Simulation summary

CsTe3Zr2 [P-6m2]
functional: r²SCAN
remark: the magnetic order is undecided
magnetic moment: 0.2 μ_B/atom

NdPtSn [Pnma], (101) surface
functional: RPBE
E_ads(H) from RPBE: -0.40 eV
energy of adsorption of CH3 (GGA-RPBE): 0.76 eV
RPBE ΔΔE_ads (H − CH3): -1.16 eV

ScO(OH) [Pmn21]
functional: r²SCAN
electronic part of the relative permittivity at the r²SCAN level: 3.83

Rb2SiF6:Mn⁴⁺ at 6 GPa
functional: embedded-cluster CASCI(3,5) on r2SCAN orbitals
⁴A_2g → ⁴T_2g absorption peak: 2.486 eV
Stokes shift of the ⁴T_2 state: 0.385 eV
luminescence energy: 1.820 eV

BN: monolayer hexagonal BN with 3 Si added, structure e5ae1c
functional: PBEsol
net change in energy since the start: -0.95 eV

CuLaO2 [P6_3/mmc]
functional: r²SCAN
atomic volume: 18 Å^3/atom
expt.: CuLaO2 (R-3m): volume = 18.10 Å³/atom (diffraction)

BaSnN2 [I-42d]
functional: r²SCAN
E_form: -0.4 eV/atom

Ni2Sc2Sn [P4/mbm], H_i center
functional: r²SCAN
E_bind (single H interstitial): 0.57 eV
effective volume of one added hydrogen atom: 1.8 Å^3
change in total cell magnetisation on addition of one hydrogen atom: 0.00 μ_B

alpha-calcium pentafluoroaluminate
functional: r²SCAN
E_form: -4.0 eV/atom

Cu: the Cu(111) surface with 1 O and 1 Si added, structure 59f825
functional: PBEsol
net change in energy since the start: -0.27 eV

CuLaS2 [P2_1/c]
functional: r²SCAN
density ρ: 5.33 g/cm3
atomisation energy per atom: 5.13 eV/atom
expt.: density = 5.29 g/cm³ (monoclinic, single crystal, directly measured density)

silica (SiO2) [C2/m]
functional: r2SCAN+rVV10
atomic volume: 18 Å^3/atom
expt.: SiO2 (P3121): volume = 12.56 Å³/atom (diffraction)